DFT results

Compound  Space group  System  lab value  Method  Remark  Bulk modulus [GPa]
tetragonal PtSr$_3$O$_4$  I4/mmm, No. 139  -  -  MACE-MPA-0 (machine-learned potential)  -  91
tetragonal PdLi$_2$H$_4$  I4/mmm, No. 139  -  -  DFT-PBEsol  -  33
hexagonal Nb$_2$ScB$_6$  P6/mmm, No. 191  -  -  PET-OMat-S (machine-learned potential)  -  238
trigonal CuTa$_2$CS$_2$  P3m1, No. 156  -  -  PET-OMAD-S (machine-learned potential)  -  160
rhombohedral CaNa$_4$Sb$_2$  R$\bar{3}$m, No. 166  -  -  PET-OMAD-S (machine-learned potential)  -  24
tetragonal AlTiHf$_2$  P4/mmm, No. 123  -  -  DFT-PBEsol  -  116
TaZrTi2N4  Pmm2  -  -  DFT-PBEsol  -  297
B1 lithium bromide  -  -  bulk modulus = 23.8 GPa  DFT-PBEsol  -  29
hexagonal PdSrSb  P$\bar{6}$m2, No. 187  -  -  MACE-MPA-0 (machine-learned potential)  -  49
monoclinic HgMg$_2$I$_6$  C2/m, No. 12  -  -  rVV10  -  20
tetragonal ZnPt$_2$ScLa  I$\bar{4}$m2, No. 119  -  -  DFT-PBEsol  -  112
trigonal Al$_3$In$_3$NP$_5$  P3m1, No. 156  -  -  GFN1-xTB (tight binding)  -  70
rhombohedral LuNaSb$_2$O$_6$  R3, No. 146  -  -  SevenNet-l3i5 (machine-learned potential)  -  53
orthorhombic ZrTa$_5$  Cmmm, No. 65  -  -  DFT-PBEsol  -  178
trigonal ordered Cs$_{0.5}$K$_{0.5}$ZnP  P$\bar{3}$m1, No. 164  -  -  PET-OMat-S (machine-learned potential)  -  35
rhombohedral LuNaTe$_2$  R$\bar{3}$m, No. 166  -  -  DFT-PBEsol  -  33
hexagonal ordered W$_{0.5}$Mo$_{0.5}$SSe  P$\bar{6}$m2, No. 187  -  -  rVV10  -  55
tetragonal Al$_4$Ru$_5$Nb  P4/mmm, No. 123  -  -  DFT-PBEsol  -  224
monoclinic Al$_2$Ga$_4$N$_4$SbP  Cm, No. 8  -  -  DFT-PBEsol  -  118
orthorhombic ScSbO$_4$  Cmmm, No. 65  -  -  DFT-r2SCAN  -  195
tetragonal CrRb$_2$H$_5$  P4/mmm, No. 123  -  -  PET-OMat-S (machine-learned potential)  not the ground state  19
trigonal ZnMg$_5$S$_2$Te$_4$  P3m1, No. 156  -  -  DFT-PBEsol  -  43
orthorhombic AlInBSb$_3$  Pmn2$_1$, No. 31  -  -  DFT-PBEsol  -  56
monoclinic ordered In$_{0.5}$Al$_{0.25}$Ga$_{0.25}$S  C2, No. 5  -  -  DFT-r2SCAN  -  22
monoclinic BiSb$_3$S$_6$  Cm, No. 8  -  -  PET-OMAD-S+D3(BJ) (machine-learned potential)  -  45
trigonal PtHf$_2$S$_4$Se$_2$  P3m1, No. 156  -  -  PET-OMat-S+D3(BJ) (machine-learned potential)  -  44
rhombohedral Sr$_2$SBr$_2$  R$\bar{3}$m, No. 166  -  -  vdW-DF-cx  -  19
Ti6PdPt  Pm-3  -  -  DFT-PBEsol  -  161
calcite-type cadmium(II) carbonate  -  P = 1.5 GPa  CdCO3 (R-3c): bulk modulus = 98 GPa (powder, 295 K, X-ray P-V data to 7.3 GPa)  DFT-PBEsol  -  110
tetragonal TiHfCN  I4$_1$md, No. 109  -  -  PET-MAD-S 1.6 (machine-learned potential)  -  229
tetragonal ordered YW$_{0.5}$Mo$_{0.5}$  P4mm, No. 99  -  -  DFT-PBEsol  -  83
tetragonal AlInTi$_2$C  P4/mmm, No. 123  -  -  DFT-PBEsol  -  146